rutile CrO2 (P42/mnm) by vdW-DF-C09 (remark: not the ground state) → mean density of states in a window of roughly ±0.2 eV centred on EF 0.647 states/eV per atom, maximum local spin moment 1.736 μB
GaAl2Lu2N5 (R-3m, no. 166), uniaxially strained by -1.2% along [1-100] by PBEsol → volume 10.4 Å^3/atom
SrTe2 (I4/mcm, no. 140), at the lattice parameters of CaTe2 by LDA (remark: doubtful: the gap is so narrow that the bands may be crossed or inverted) → theoretical min. direct gap 1.368 eV
ZnCAs2 (R-3m) by PET-MAD-S 1.6 (machine-learned potential) (remark: without LO-TO splitting) → highest phonon wavenumber at q = 0 (without LO–TO splitting) 1163 cm⁻¹
CuCdSr2 (R3m, no. 160) by PBEsol → lowest optical phonon frequency at Γ (imaginary shown as negative) 70.06 cm⁻¹, 300 K lattice-scattering resistivity in the basal plane 17.66 uOhm cm, c-axis electron-phonon resistivity at 300 K 18.45 uOhm cm, λ 0.251, electron mean free path λ (300 K) 10.39 nm
NaCl-type CdS, +1% strain along the [110] axis, no transverse cell relaxation by PBEsol → energy difference ΔE with respect to the unstrained lattice 0.767 meV/atom, uniaxial stress (tension positive) 1.286 GPa
SnO (P63mc, no. 186) by HSE06 → theoretical band gap 1.18 eV [experiment: SnO (P4/nmm): band gap 0.7 eV]
Y3InN (Pm-3m) by PBEsol → heat of formation -1.12 eV atom⁻¹